DFT results

[HSEsol] CdZn2Te3 (I-4m2, No. 119), shear strain of +4.5% between the [001] and [110] directions: calculated band gap = 1.76 eV
[WC] TaNbW2S4Se4 (P-6m2), -1.6% biaxial strain in the (0001) plane: calculated band gap = 0.00 eV
[MS2] Mn (Im-3m): calculated band gap = 0.00 eV [experiment: Mn (P4132): band gap 0 eV (a metal, no gap)]
[PBEsol] cubic nickel chromite, -0.75% [001] uniaxial strain: calculated band gap = 0.00 eV [experiment: unstrained NiCr2O4 (spinel, Fd-3m): optical gap 1.8 eV (ceramic, 298 K, UV-Vis absorption)]
[r2SCAN] SnTiO3 (Amm2), at 5 GPa: calculated band gap = 1.25 eV [experiment: SnTiO3 (R-3) at ambient pressure: band gap 1.82 eV (powder, diffuse reflectance)]
[r2SCAN] ordered PbZr0.5Ti0.5O3 (Cm, No. 8): calculated band gap = 3.21 eV
[optB88-vdW] Zn3PAs (Cmme, No. 67), under 8 GPa pressure: calculated band gap = 0.00 eV
[PBEsol] MnFe2Ga (I4/mmm, No. 139): calculated band gap = 0.00 eV
[PBEsol] CdZn5O6 (Cm): calculated band gap = 0.38 eV
[HSE06] wurtzite indium arsenide, (0001) plane strained biaxially by +1%, remaining dimensions unchanged: calculated band gap = 0.42 eV [experiment: InAs (wurtzite, P63mc): band gap 0.48 eV (nanostructure, 10 K, polarized photocurrent spectroscopy)]
[HSE06] Y5GaN6 (P-6m2, No. 187): calculated band gap = 2.01 eV
[HSE06] zinc-blende aluminum antimonide: calculated band gap = 1.71 eV [experiment: band gap 1.6 eV (300 K)]
[HSE06@PBE] LaBiAl2O6 (I-42m), +1.5% biaxial strain in the (001) plane: calculated band gap = 3.88 eV
[PW91] Y2HfSiO7 (Cm, No. 8): calculated band gap = 4.79 eV
[WC] titanium dioxide (P42/nmc, No. 137): calculated band gap = 2.41 eV [experiment: TiO2 (phase not stated): band gap 3.2 eV (bulk)]
[r2SCAN] K5AgS3 (P-62m, No. 189): calculated band gap = 1.53 eV